DFT results

Formula & Space group & Case & Theory & Remark & Result & expt. \\
\hline
ordered Ge$_{1.5}$Si$_{1.5}$N$_4$ & R3 & Sb on the Ge site (SbGe), on 1 of 6 sublattice sites & LDA & doubtful & substitution energy E$_{sub}$ 3.62 eV & - \\
Nb$_2$V$_2$CN$_3$ & Imm2 & - & PBEsol & - & a-axis length 2.867 Å; unit-cell parameter b 10.97 Å; c-axis lattice parameter 4.932 Å; crystal density 7.313 g cm⁻³; nearest-neighbor distance averaged over all atoms 2.102 Å; shortest interatomic distance 2.088 Å & - \\
Rh & - & (110) thin film, thickness of about 13 Å, with substitution of the outermost Rh by Ru & PBEsol & - & workfunction 4.63 eV & - \\
ordered Mg$_{0.25}$Zn$_{0.75}$Cl$_2$ & P1 & - & LDA & - & m$_h$* (harmonic average over directions) 1.077 m0 & - \\
ordered Al$_{0.5}$InGa$_{0.5}$O$_3$ & R3 & - & MACE-MPA-0 (machine-learned potential) & - & C$_{44}$ 72.90 GPa; ω$_{max}$(Γ) of the simulation cell 628.1 cm-1; mixing enthalpy with respect to R3 AlIn$_3$O$_6$ and R3 AlGa$_3$O$_6$ 9.035 meV per atom; isotropic Poisson ratio (VRH) 0.291; speed of sound (longitudinal, polycrystalline) 6.582 km/s; polycrystalline shear wave velocity 3.571 km/s & - \\
NaLiCO$_3$ & C2/m & - & r²SCAN & - & E$_{form}$ -1.86 eV per atom & - \\
Y$_3$Sc$_2$In$_3$N$_8$ & Pm & Zr on the Sc site (ZrSc) (site 2 of 2), on 1 of 4 sublattice sites & r²SCAN & doubtful & net spin magnetic moment per cell 0.259 μB; maximum local spin moment 0.017 μB & - \\
alpha-Zr & P63/mmc & neutral Zr vacancy, 36-atom cell, from the pure elements & PBE & - & energy of formation 2.08 eV & Zr (β (bcc), Im-3m): vacancy formation energy 1.75 eV \\
(11$\bar{2}$0) PdFe surface & R$\bar{3}$m & film 9.5 angstroms in thickness & PBE & - & nearest-neighbor distance averaged over all atoms 2.583 Å; distance between the top and bottom atomic planes of the slab 8.147 Å; shortest interatomic distance 2.456 Å & - \\
WSSe & P$\bar{3}$m1 & ultrathin sheet, layer count 2 & PET-OMAD-S+D3(BJ) (machine-learned potential) & - & cleavage energy E$_{cl}$ 0.94 J/m² & - \\
Na$_6$Sn$_2$S$_7$ & C2/c & Nb on the Sn site (NbSn), on 1 of 4 sublattice sites & PBE & - & net spin magnetic moment per cell 0.996 μB; maximum local spin moment 0.462 μB & - \\
(010) TiIrO$_4$ surface & Cmmm & film 9.8 angstroms in thickness & PBE & - & surface formation energy 0.85 J/m² & - \\
Mn$_2$Fe$_2$Co$_{10}$NiPd & I4/mmm & - & PBEsol & - & crystal density 9.463 g cm⁻³; nearest-neighbor distance averaged over all atoms 2.442 Å; a-axis length 4.970 Å; c-axis lattice parameter 13.86 Å; mean separation ⟨d⟩ between nickel and its 12 closest neighbors 2.483 Å; mean separation ⟨d⟩ between palladium and its 12 closest neighbors 2.518 Å & - \\
HfTaMoNb$_2$C$_5$ & Imm2 & - & LAK & - & calculated band-gap energy 0.00 eV & - \\
zinc blende SnC & - & - & MACE-MPA-0 (machine-learned potential) & - & V/N 16.1 Å^3/atom & - \\
ordered Ba$_{0.5}$Ca$_{0.5}$WO$_4$ & C2 & Cl on the O site (ClO) (site 2 of 2), on 1 of 16 sublattice sites & PBE & doubtful & maximum local spin moment 0.682 μB & - \\
(110) B2 CuZn surface & - & film 14.7 angstroms in thickness & PBE & - & electronic DOS in a window of about ±0.2 eV centered on the Fermi energy 0.309 states/eV per atom & - \\
brizziite (NaSbO$_3$) & - & (11$\bar{2}$0) surface, film 8.0 angstroms in thickness & optB88-vdW & - & ionisation energy 7.16 eV & - \\
ordered CdS$_{0.25}$Se$_{0.25}$Te$_{0.5}$ & Pmm2 & - & MACE-MPA-0 (machine-learned potential) & - & VRH shear modulus G 13.45 GPa; polycrystalline Young's modulus (Hill) 36.16 GPa; isotropic Poisson ratio (VRH) 0.344; speed of sound (longitudinal, polycrystalline) 3.281 km/s; polycrystalline shear wave velocity 1.598 km/s; Debye temperature Θ$_D$ from the average sound velocity 168.1 K & - \\
(001) ordered Zr$_{0.5}$Ti$_{0.5}$O$_2$ surface & P2/c & film 10.3 angstroms in thickness & PBE & - & electron affinity 3.86 eV & - \\
Zr2As3P & Pm & - & PET-OMAD-S (machine-learned potential) & - & compression modulus 117 GPa & - \\
As$_2$S$_3$ & - & ultrathin sheet & WC & - & calculated band-gap energy 2.24 eV & - \\
ordered Ba$_{0.75}$Sr$_{0.25}$ & Fm$\bar{3}$m & - & PBE & - & electronic DOS in a window of about ±0.4 eV centered on the Fermi energy 1.445 states/eV per atom; VRH shear modulus G 3.36 GPa; polycrystalline Young's modulus (Hill) 8.88 GPa; enthalpy of mixing ΔH$_{mix}$ with respect to pure Im$\bar{3}$m strontium and Im$\bar{3}$m barium 2.489 meV per atom; isotropic Poisson ratio (VRH) 0.323 & - \\
PdCuSi$_4$ & R$\bar{3}$m & - & r2SCAN+rVV10 & - & E$_{form}$ 0.03 eV per atom & - \\
(11$\bar{2}$0) ZnSiN$_2$ surface & R$\bar{3}$m & film 4.2 angstroms in thickness & LDA & doubtful: it includes the strain energy of another functional's geometry & surface formation energy 3.18 J/m² & - \\
TaN & P$\bar{3}$m1 & neutral N monovacancy (VN), cell size N$_{atoms}$ = 36 & PBEsol & - & electronic DOS in a window of about ±0.4 eV centered on the Fermi energy 0.344 states/eV per atom & - \\
PbBr$_2$ & P3m1 & ultrathin sheet, 1L & LDA & - & electron affinity 4.64 eV & - \\
calcite-type InBO3 & R-3c & Hg substituting for B, 1 in 8 & r²SCAN & - & net spin magnetic moment per cell 1 μB; maximum local spin moment 0.213 μB & - \\
ScTaO4 & Pc & N substituting for O (site 1 of 4), 12.5% N & PBEsol & doubtful: two programs disagree under PBEsol & maximum local spin moment 0.467 μB & - \\
BiSbSe$_2$Te & C2/m & - & vdW-DF-cx & - & calculated minimum direct band gap 0.284 eV & BiSbSe2Te (tetradymite solid solution, R-3m): band gap 0.3 eV (77 K, scanning tunneling spectroscopy) \\
(100) Cu$_2$GaBSe$_4$ surface & I$\bar{4}$ & film 10.8 angstroms in thickness & PBEsol & - & electron affinity 5.02 eV & - \\
In$_3$AlGa$_2$P$_3$As$_3$ & Cm & - & PBEsol & - & compression modulus 67 GPa & - \\